DFT results

MACE-MPA-0 (machine-learned potential) run on Ti5Ru3 (P4/mmm) finished: min. optical phonon freq. at Γ (imag. as negative) = 75.92 cm-1
HSE run on NaAg₃ZrSe₄ (P4̄3m) finished: theoretical minimum direct band gap = 2.679 eV
PET-OMAD-S (machine-learned potential) run on TaMoAs2 (Imm2), +2% biaxial strain in the (100) plane finished: E_strain = 9.632 meV/atom, average in-plane stress (σxx + σyy)/2 (tensile > 0) = 4.567 GPa
WC run on SnSi₅ (I4̄m2), uniaxially strained by +3% along [001] finished: E_strain = 6.402 meV/atom, uniaxial stress (tension positive) = 3.119 GPa
WC+SOC run on TiIrPt (P6₃/mmc) finished: density of states N(E) averaged over approximately EF ± 0.2 eV = 0.641 states/eV per atom
rSCAN run on SnSi₂ (Imma), -2.25% biaxial strain parallel to (001), zero out-of-plane strain finished: density of states N(E) averaged over approximately EF ± 0.2 eV = 0.112 states/eV per atom
HSE run on Ni₅Pb (Cmmm) (remark: doubtful: it relaxed to a cell whose proportions differ from the given one's by over 8%; without LO-TO splitting) finished: maximum zone-center phonon frequency (no LO-TO splitting) = 637 cm-1
GGA-PBEsol run on Pb4SnTe5 (R-3m), -2% biaxial strain in the (0001) plane finished: volume per atom = 32.3 Å³/atom
PET-OMAD-S (machine-learned potential) run on CdCu₄ (I4/m) finished: second-order elastic constant C44 = 68.14 GPa, ν_VRH = 0.375, longitudinal wave speed cL in a polycrystal = 4.371 km s⁻¹, S-wave velocity of the polycrystalline material = 1.956 km s⁻¹, Debye temperature from elastic constants = 279.9 K
GFN1-xTB (tight binding) run on In₃As₂ (R3̄m) finished: volume per atom = 20.9 Å³/atom
r2SCAN-L run on ordered WSi₀.₅Ge₀.₅ (Cmmm), in the Ti₂SiGe lattice finished: density of states N(E) averaged over approximately EF ± 0.2 eV = 0.796 states/eV per atom, avg. Fermi velocity vF = 5.236 10⁵ m/s
GGA-PBEsol run on Mn₅Fe₃N₂ (I4/mmm) (remark: doubtful) finished: volume per atom = 9.9 Å³/atom
mBEEF run on tetragonal LiYO₂ (I4₁/amd) finished: theoretical minimum direct band gap = 5.125 eV
DFT-LDA run on ordered Si₀.₄₃₇₅Ge₀.₅₆₂₅ (P3m1) finished: theoretical bandgap = 0.21 eV
AM05 run on V₃PtGeSi₃ (P4mm) finished: density of states N(E) averaged over approximately EF ± 0.2 eV = 0.785 states/eV per atom
GGA-PBEsol run on strontium gallium tantalate (C2/m), in the Sr₂InTaO₆ lattice finished: mean distance to the closest neighbouring atom = 2.151 angstrom, Ga-site bond length averaged over the 6 nearest neighbours = 2.059 angstrom
r²SCAN run on KLi₂F₃ (Immm) finished: volume per atom = 11.3 Å³/atom
HSE run on ScCu₄Zn (F4̄3m) finished: formation energy per atom = -0.22 eV atom⁻¹
DFT-LDA run on Li₃RhO₄ (Cmmm), ε_biax = -1% in the (010) plane finished: largest single-site spin moment (m_max) = 0.878 μ_B
PBEsol+D3(BJ) run on Ca₃W₂O₉ (R3̄m) finished: formation energy per atom = -2.72 eV atom⁻¹
HSE run on Ga₂AlP₃ (I4̄m2), under 4.5 GPa finished: theoretical minimum direct band gap = 2.488 eV
MS-B86bl run on SrAuIn₂Ge (I4mm) finished: density of states N(E) averaged over approximately EF ± 0.2 eV = 0.271 states/eV per atom
GGA-PBEsol run on Co₅Si (Amm2) (remark: doubtful: it relaxed to a cell whose proportions differ from the given one's by over 8%) finished: volume per atom = 10.3 Å³/atom
r²SCAN run on Cu4Zn2Si2SeS7 (Pm) finished: formation energy per atom = -0.67 eV atom⁻¹
r²SCAN run on molybdenum(VI) sulfide (Imma), ε_biax = -2% in the (001) plane finished: min. optical phonon freq. at Γ (imag. as negative) = -203.4 cm-1
r2SCAN+D3(BJ) run on ordered Al₂Si₀.₅Ge₁.₅O₇ (R3̄m) finished: formation energy per atom = -2.37 eV atom⁻¹
GGA-PBEsol run on YScIn₂N₄ (C2/m), ε_biax = +2.4% in the (001) plane finished: volume per atom = 13.0 Å³/atom
WC run on aluminum orthovanadate (C2/m) finished: formation energy per atom = -2.74 eV atom⁻¹
rVV10 run on Ti₃S₂Se₄ (P3m1), ε_biax = +1% in the (0001) plane (remark: without LO-TO splitting) finished: maximum zone-center phonon frequency (no LO-TO splitting) = 329 cm-1
r2SCAN0 run on Ti₄Pt₃NiGe₄ (R3m) finished: theoretical minimum direct band gap = 2.484 eV
r²SCAN run on carbon (Fd3̄m), ε_biax = -2.4% in the (110) plane finished: theoretical minimum direct band gap = 5.504 eV [experiment: unstrained C (diamond, Fd-3m): smallest direct gap 7.12 eV (natural diamond, onset of direct absorption, optical absorption)]
r²SCAN run on ε-bismuth trioxide (Pccn) finished: volume per atom = 18.2 Å³/atom [experiment: volume 17.62 Å³/atom (293 K, diffraction)]